Pt2SSe3 (Pm, monoclinic) by rev-vdW-DF2 => volume 20.0 Å3/atom
Cd3Zn2S5 (Cm, monoclinic) by Stillinger-Weber (force field) => volume 22.7 Å3/atom
NiFe (Cmmm) by MEAM (force field) => volume 11.5 Å3/atom; vs expt.: NiFe (P4/mmm): volume 11.49 Å³/atom (diffraction)
SrZn2P2 (C2/m, monoclinic) by PBEsol => volume 19.9 Å3/atom
rock-salt CdS (Fm-3m) by r2SCAN => volume 20.3 Å3/atom; vs expt.: CdS (F-43m): volume 24.81 Å³/atom (diffraction)
Se8S (P1) by MACE-MPA-0+D3(BJ) (machine-learned potential) (remark: doubtful: it relaxed to a cell whose proportions differ from the given one's by over 8%) => volume 28.4 Å3/atom
AgInNI (C2) by PET-MAD-S 1.6 (machine-learned potential) => volume 24.2 Å3/atom
Si2GeO6 (C2) by r2SCAN => volume 12.9 Å3/atom
MgZnO2 (R-3m, rhombohedral) by PBEsol => volume 9.5 Å3/atom
SnGe (F-43m, cubic) by PET-OMAD-S (machine-learned potential) => volume 28.5 Å3/atom
HfNbN2 (P-6m2, hexagonal) by PBE => volume 11.2 Å3/atom
FeCoPd (I4mm, tetragonal) by PET-OMat-S (machine-learned potential) (remark: doubtful: it relaxed to a cell whose proportions differ from the given one's by over 8%) => volume 13.0 Å3/atom
TiGeSi2N4O2 (P1, triclinic) by PBE => volume 13.8 Å3/atom
L21 MnRh2Sn by PET-OMat-S (machine-learned potential) => volume 15.6 Å3/atom; vs expt.: volume 15.27 Å³/atom (diffraction)
beta-InSe (P63/mmc, hexagonal) by PBE+D3(BJ) => volume 29.5 Å3/atom
Ba2AlNbO6 (P4/mmm, tetragonal) by r2SCAN => volume 12.9 Å3/atom
Ti3InO6 (R3) by SevenNet-0 (machine-learned potential) => volume 11.5 Å3/atom
Zn3Cd2HgS6 (Pm) by MS2 => volume 22.4 Å3/atom
Y2CaSe4 (Fd-3m, cubic) by PBEsol => volume 29.8 Å3/atom
Ga-I by PBE => volume 20.5 Å3/atom; vs expt.: volume 19.47 Å³/atom (diffraction)
VNbO5 (P1, triclinic) by PBE => volume 13.5 Å3/atom
TiWMoNi (F-43m, cubic) by EAM (force field) => volume 15.3 Å3/atom
Pd4SeO3 (I-42m) by LDA => volume 14.0 Å3/atom
ScGaAl6N8 (P1, triclinic) by PBEsol => volume 11.0 Å3/atom
Ge2Sn4S3Se3 (P2/m, monoclinic) by PET-OMat-S (machine-learned potential) => volume 24.7 Å3/atom
SnSiO4 (I-4, tetragonal) by PBEsol => volume 17.9 Å3/atom
rock-salt HfC by PBE => volume 12.3 Å3/atom
CSi5 (C2/m, monoclinic) by PBE => volume 16.5 Å3/atom
CsBa (Pm-3m) by PET-OMat-S (machine-learned potential) => volume 84.1 Å3/atom
beta-Si3N4 by CHGNet 0.3.0+D3(BJ) (machine-learned potential) => volume 10.4 Å3/atom; vs expt.: volume 10.39 Å³/atom (150 K, diffraction)
cubic KNbO3 by r2SCAN => volume 12.8 Å3/atom; vs expt.: KNbO3 (P4mm): volume 12.98 Å³/atom (diffraction)
V2AlC MAX phase by PET-OMat-S (machine-learned potential) => volume 12.0 Å3/atom